| compound | symmetry | system | method | remark | result | measured |
|---|---|---|---|---|---|---|
| CuFeOTe | P3m1 | - | r2SCAN meta-GGA | not the ground state | theoretical VBM–CBM gap 0.00 eV | - |
| InGa2AlAs4 | Cm | - | DFT-LDA | - | theoretical VBM–CBM gap 0.49 eV | - |
| InSbSe2Te | R3m | on the lattice of BiSbSe2Te | HSE03 | - | theoretical lowest direct band-gap energy E_dir 1.201 eV | - |
| ordered Ge0.5Sn0.5Se2 | P-3m1 | - | PBE+D3(BJ) | - | single-crystal elastic constant C44 10.48 GPa; Hill-averaged Poisson ratio 0.285 | - |
| ZrVSe4 | Pc | - | SCAN | - | electronic density of states near the Fermi level (within about 0.4 eV) 0.256 states/eV per atom; spin polarization near the Fermi level 66.64 %; largest atomic spin magnetic moment 1.626 μB | - |
| Pb4SnTe5 | C2/m | +0.5% biaxial strain in the (100) plane | DFT (PBEsol) | - | a-axis length 14.98 Å; b lattice parameter 4.556 Å; c 11.16 Å; density 7.944 g/cm^3; average nearest-neighbor distance 3.190 Å; smallest first-neighbour distance of tin 3.162 Å | - |
| ScPdSb | F-43m | on the lattice of ScNiSb | DFT (PBE) | - | theoretical VBM–CBM gap 0.33 eV | - |
| ordered Zr0.25Ti0.75Si2 | C222 | +2% uniaxial strain along [100] | WC | - | theoretical VBM–CBM gap 0.00 eV | - |
| ordered CdSe0.5Te0.5 | R-3m | -2.4% biaxial strain in the (0001) plane | DFT (PBEsol) | - | lattice strain perpendicular to the (0001) planes 2.499 % | - |
| SrCdAsCl | Pmm2 | - | SevenNet-l3i5+D3(BJ) (machine-learned potential) | doubtful | volume 25.4 A^3/atom | - |
| KLiPb2Cl6 | P4/mmm | - | PET-MAD-S 1.6 (machine-learned potential) | - | formation energy per atom -1.46 eV per atom | - |
| epsilon-In2S3 | - | +1% biaxial strain in the (10-10) plane | DFT (PBE) | - | volume 23.2 A^3/atom | unstrained In2S3 (R-3c): volume 21.83 Å³/atom (diffraction) |
| Mg3SSe2 | I-4m2 | - | PET-OMat-S (machine-learned potential) | - | formation energy per atom -1.30 eV per atom | - |
| orthorhombic PtSi | Pnma | - | DFT (PBEsol) | - | a-axis length 5.573 Å; b lattice parameter 3.610 Å; c 5.923 Å; density 12.44 g/cm^3; average nearest-neighbor distance 2.422 Å; minimum Pt–neighbor distance d_min 2.422 Å | a = 5.595, b = 3.603, c = 5.932 Å (diffraction, on the paper's own axes), density 12.4 g/cm³ (300 K) |
| CsCoO2 | Cmce | - | PBE+U | - | largest atomic spin magnetic moment 2.830 μB | ordered moment 2.628 μB (for Co, 300 K, neutron powder diffraction) |
| ScB3N4 | P-6m2 | - | rev-vdW-DF2 | - | electronic density of states near the Fermi level (within about 0.2 eV) 0.148 states/eV per atom | - |